Calculated properties

Formula	Symmetry	Case	Functional	Remark	Result	experiment
tetragonal Y₂LaGaN	P4/mmm	-	PET-MAD-S 1.6 (machine-learned potential)	-	shear modulus (Hill average) 44.14 GPa; Young's modulus (Hill average) 110.2 GPa; elastic constant C11 160.5 GPa; elastic constant C12 51.55 GPa; elastic constant C13 31.86 GPa; elastic constant C33 116.2 GPa	-
tetragonal Y₃LiCu₂	P4/mmm	-	hybrid DFT (HSE06)	-	lowest optical phonon at the zone centre (negative if imaginary) 64.68 cm⁻¹	-
LiZnPO4	I-4	+0.5% uniaxial strain along [100]	DFT (r2SCAN)	-	energy relative to the unstrained cell 0.053 meV/atom; uniaxial stress, positive in tension 0.292 GPa	-
trigonal SrMoAsO₆	P312	-	PET-OMat-S (machine-learned potential)	-	shear modulus (Hill average) 34.31 GPa; Young's modulus (Hill average) 91.97 GPa; elastic constant C11 202.7 GPa; elastic constant C12 133.6 GPa; elastic constant C13 42.91 GPa; elastic constant C33 108.6 GPa	-
tetragonal ordered In₀.₈Ga₀.₂P	I4̄	-	DFT (PBEsol)	-	calculated band gap 0.8 eV	In0.8Ga0.2P (alloy, F-43m): band gap = 1.54 eV (single crystal, 300 K, direct, absorption)
rhombohedral PdCu₂Sn₄	R3̄m	-	hybrid DFT (HSE06)	-	density of states within about 0.2 eV of the Fermi level 0.332 states/eV per atom; shear modulus (Hill average) 28.93 GPa; Young's modulus (Hill average) 77.51 GPa; elastic constant C11 115.8 GPa; elastic constant C12 74.93 GPa; elastic constant C13 53.27 GPa	-
orthorhombic BiGaO₃	Pcca	+2.4% uniaxial strain along [001]	DFT (r2SCAN)	-	lattice constant a 5.421 Å; lattice constant b 5.091 Å; lattice constant c 10.21 Å; density 7.702 g/cm³; mean distance to the nearest neighbour 1.918 Å; shortest distance from Ga to its first shell of neighbours 1.849 Å	BiGaO3 (Pcca): a = 5.416, b = 5.133, c = 9.937 Å (time-of-flight neutron powder diffraction, on the paper's own axes)
tetragonal TiCoPtGa	I4̄m2	-	DFT (r2SCAN)	-	calculated band gap 0.0 eV	-
hexagonal Na₂ZrF₆	P6̄2m	-	DFT (PBEsol)	without LO-TO splitting	top optical phonon 496 cm-1	-
hexagonal Ti₆SiSn₂	P6̄2m	-	DFT (PBEsol)	-	density of states within about 0.2 eV of the Fermi level 0.540 states/eV per atom; shear modulus (Hill average) 62.52 GPa; Young's modulus (Hill average) 160.7 GPa; elastic constant C11 214.2 GPa; elastic constant C12 87.38 GPa; elastic constant C13 92.84 GPa	-
trigonal Ac₂O₃	P3̄m1	at 12 GPa	hybrid DFT (HSE06)	-	calculated smallest direct gap 5.262 eV	-
tetragonal Sc₂AlN₃	I4/mmm	-	DFT (r2SCAN)	-	calculated smallest direct gap 0.796 eV	-